Cd3SeTe2 (Imm2), +2.25% biaxial strain in the (001) plane
functional: PET-OMat-S+D3(BJ) (machine-learned potential)
volume: 32.9 Å^3/atom

SnGe3Te4 (Pm)
functional: rev-vdW-DF2
volume: 29.1 Å^3/atom

Cd5Zn3Te8 (Cm)
functional: DFT (PBE)
volume: 33.3 Å^3/atom

SnO2 (P6222)
functional: PET-MAD-S 1.6 (machine-learned potential)
volume: 22.5 Å^3/atom
experiment: SnO2 (P42/mnm): volume 11.97 Å³/atom (diffraction)

C15 LaNi2 (Fd-3m), -4.5% biaxial strain in the (001) plane
functional: PET-OMAD-S (machine-learned potential)
volume: 15.3 Å^3/atom
experiment: unstrained LaNi2 (Fd-3m): volume 15.86 Å³/atom (diffraction)

MnGe (P213)
functional: rev-vdW-DF2
volume: 13.3 Å^3/atom

hexagonal O3Y2 (P-3m1, trigonal)
functional: revPBE
volume: 14.1 Å^3/atom
experiment: O3Y2 (Ia-3): volume 14.81 Å³/atom (diffraction)

diamond (C), +2.4% (001) biaxial strain
functional: DFT (PBEsol)
volume: 5.8 Å^3/atom
experiment: unstrained C (Fd-3m): volume 5.67 Å³/atom (diffraction)

HNiO2 (C2/m, monoclinic)
functional: DFT (PBEsol)
volume: 7.7 Å^3/atom

FPW (P-6m2, hexagonal)
functional: rev-vdW-DF2
volume: 15.0 Å^3/atom

AlGaPSb (Pmm2, orthorhombic), -2% (010) biaxial strain
functional: DFT (PBEsol)
volume: 23.6 Å^3/atom

PbSnTe3 (R3m, rhombohedral)
functional: DFT (LDA)
volume: 30.9 Å^3/atom

N2NbTa (P-6m2, hexagonal)
functional: r2SCAN+D3(BJ)-ATM
volume: 10.6 Å^3/atom

Al3CuEr2 (R-3m, rhombohedral), uniaxially strained by -1.6% along [0001]
functional: SevenNet-0 (machine-learned potential)
volume: 18.9 Å^3/atom

h-MgO (P6_3/mmc, hexagonal)
functional: WC
volume: 11.3 Å^3/atom
experiment: MgO (Fm-3m): volume 9.34 Å³/atom (296 K, diffraction)

Ga6N8SiZn (Pm, monoclinic), under 9 GPa
functional: DFT (PBEsol)
volume: 10.6 Å^3/atom

wurtzite AsGa
functional: RPBE
volume: 25.0 Å^3/atom
experiment: AsGa (F-43m): volume 22.59 Å³/atom (diffraction)

AcH2 (Fm-3m, cubic), uniaxially strained by -2.25% along [111]
functional: SevenNet-l3i5 (machine-learned potential)
volume: 17.0 Å^3/atom

InN2Y (P4/mmm, tetragonal), -1% (001) biaxial strain
functional: DFT (PBEsol)
volume: 13.4 Å^3/atom

rutile O2Ru, +2.4% (001) biaxial strain
functional: DFT (PBEsol)
volume: 10.6 Å^3/atom
experiment: unstrained O2Ru (P42/mnm): volume 10.45 Å³/atom (diffraction)

GeSb2Se4 (I-4m2), at 8 GPa
functional: DFT (PBEsol)
volume: 22.8 Å^3/atom

AuF2H2Sc (R3m, rhombohedral), under 1.5 GPa
functional: vdW-DF-cx
volume: 12.8 Å^3/atom

AsGa2In2Sb3 (R3m, rhombohedral)
functional: DFT (r2SCAN)
volume: 30.5 Å^3/atom

rhombohedral BaTiO3 (R3m), +1.2% biaxial strain in the (0001) plane
functional: DFT (PBE)
volume: 13.6 Å^3/atom
experiment: unstrained BaTiO3 (R3m): volume 12.84 Å³/atom (diffraction)

GaLu2O6Sc (P-6m2, hexagonal), uniaxially strained by +1.5% along [1-100]
functional: DFT (LDA)
volume: 12.2 Å^3/atom

AsGa2P (P3m1, trigonal)
functional: DFT (PBE)
volume: 22.2 Å^3/atom

CoNiSi4 (R-3m, rhombohedral)
functional: DFT (PBEsol)
volume: 12.6 Å^3/atom

AlInO3 (Cc, monoclinic)
functional: PET-MAD-S 1.6+D3(BJ) (machine-learned potential)
volume: 14.8 Å^3/atom

AuCuSn (I4/mmm, tetragonal), -4.5% (110) biaxial strain
functional: DFT (PBE)
volume: 18.5 Å^3/atom

AlIn2N3 (P-3m1, trigonal)
functional: PET-OMAD-S (machine-learned potential)
volume: 11.1 Å^3/atom

Hf2MoN4Nb (P3m1, trigonal), +1.6% (0001) biaxial strain
functional: DFT (LDA)
volume: 10.9 Å^3/atom

Co3NiSi4 (R3, rhombohedral)
functional: SevenNet-0 (machine-learned potential)
volume: 11.0 Å^3/atom